Pd2Au [Immm] | r2SCAN+SOC | theoretical band-gap energy: 0.00 eV
HfSn2S4Se2 [Cm], +1.2% biaxial strain in the (001) plane | HSE06+D3(BJ) | theoretical band-gap energy: 1.09 eV
AlBAs2 [R3m], +2% biaxial strain in the (0001) plane, other dimensions held | PBEsol0 | theoretical band-gap energy: 1.72 eV
trigonal Ge5Si7 [P3m1] | DFT-r2SCAN | formation energy per atom: 0.02 eV/atom
rhombohedral AlScPAs [R3m] | MS1 | harmonic average of the effective mass of holes over crystal directions: 0.417 m0
CsNaMoCl6 [P312] | SevenNet-0 (machine-learned potential) (remark: doubtful: it relaxed to a cell whose proportions differ from the given one's by over 8%) | formation energy per atom: -1.46 eV/atom
trigonal AlGa5P4As2 [P3m1] | MS-PBEl | harmonic average of the effective mass of holes over crystal directions: 0.226 m0
orthorhombic GaInTe3 [Cmc2_1], +1.5% uniaxial strain along [100] | HSE06+D3(BJ) (remark: without LO-TO splitting) | highest optical phonon frequency at Γ: 243 cm^-1
Ti2PtAuIn2 [P-6m2] | DFT-PBEsol | D(E) averaged from about 0.2 eV below to about 0.2 eV above EF: 0.796 states/eV per atom | shear modulus (VRH average): 44.98 GPa | Hill-averaged Young's modulus: 122.3 GPa | second-order elastic constant C11: 236.1 GPa | second-order elastic constant C12: 148.8 GPa | second-order elastic constant C13: 79.95 GPa
orthorhombic InScLaN3 [Imm2] | r2SCAN+rVV10 | conduction-band effective mass: 0.25 m0
MgLa2GeO6 [R-3] | DFT-HSE06 | theoretical band-gap energy: 6.20 eV
trigonal TiBaAsPS8 [P3] | GLLB-SC | harmonic average of the effective mass of holes over crystal directions: 1.231 m0
ZnMg3SeTeS2 [Pmm2] | DFT-HSE06 | theoretical band-gap energy: 2.42 eV
orthorhombic AgPd3 [Pmm2] | DFT-HSE06 | formation energy per atom: -0.05 eV/atom
Ba2CN2F2 [P-3m1], on the lattice of Sr2CN2F2 | revTPSS | theoretical band-gap energy: 4.30 eV
hexagonal ZnLaSi [P-6m2], +3% biaxial strain in the (0001) plane, other dimensions held | DFT (LDA) (remark: without LO-TO splitting) | highest optical phonon frequency at Γ: 288 cm^-1
cubic AuPd6Pt [Fm-3m] | EAM (force field) | lowest q = 0 optical phonon frequency ν_opt (minus sign if imaginary): 70.76 cm^-1
orthorhombic MoScN3 [Ama2], +1.5% biaxial strain in the (100) plane | MACE-MPA-0 (machine-learned potential) (remark: without LO-TO splitting) | highest optical phonon frequency at Γ: 791 cm^-1
hexagonal PdLaSi [P-6m2] | r2SCAN-L | mean atomic volume: 22.5 Å3/atom
trigonal ScCaNaF6 [P3] | DFT-PBEsol | second-order elastic constant C33: 129.2 GPa | second-order elastic constant C44: 50.55 GPa | ν (Hill average): 0.280 | longitudinal acoustic velocity (polycrystalline average): 6.437 km/s | S-wave velocity of the polycrystalline material: 3.561 km/s | Debye temperature from elastic constants: 529.0 K
orthorhombic MgCaSi3 [Pmn2_1] | DFT-r2SCAN | mass density: 2.189 g/cm3 | mean nearest-neighbour distance: 2.534 Å | a: 4.148 Å | b: 8.119 Å | cell parameter along the c axis: 6.697 Å | average Si-site bond length (first coordination sphere): 2.397 Å
trigonal ZnLiKTe2 [P3m1] | DFT-r2SCAN | a: 4.525 Å | cell parameter along the c axis: 8.302 Å | mass density: 4.135 g/cm3 | mean nearest-neighbour distance: 2.833 Å
rhombohedral Pb8Si7C [R3m] | optB88-vdW (remark: doubtful: it includes the strain energy of another functional's geometry) | formation energy per atom: 0.61 eV/atom
γ-Ca2SiO4 [Pnma] | DFT-PBEsol | mean atomic volume: 13.6 Å3/atom; vs experiment: volume 13.72 Å³/atom (diffraction)
tetragonal Hg2OTe [I-42d] | DFT (LDA) | formation energy per atom: -0.24 eV/atom
tetragonal Al3Rh4Ti [P4/mmm] | PBEsol+DMFT | maximum dynamically screened moment of a d shell in the paramagnetic state: 0.085 μB | instantaneous d-shell moment (maximum over sites): 1.515 μB | quasi-particle mass in units of the bare band mass: 1.119
Ta3Au [Cmmm] | DFT-HSE06 | D(E) averaged from about 0.2 eV below to about 0.2 eV above EF: 0.615 states/eV per atom | avg. Fermi velocity vF: 5.281 10⁵ m/s
CsK2RbAu2P2 [Pm] | DFT-r2SCAN | formation energy per atom: -0.57 eV/atom
orthorhombic ordered Cd0.25Hg0.75Te0.25S0.25Se0.5 [Amm2] | SevenNet-0 (machine-learned potential) | mean atomic volume: 31.2 Å3/atom
Ag3SeF2 [Immm] | DFT-PBEsol | formation energy per atom: -0.66 eV/atom
CuIn2AsSe2 [I-4m2], -1.5% biaxial strain in the (001) plane | DFT-HSE06 | mean atomic volume: 25.7 Å3/atom
monoclinic FeOsP4 [P2/m] | M05 | theoretical band-gap energy: 2.03 eV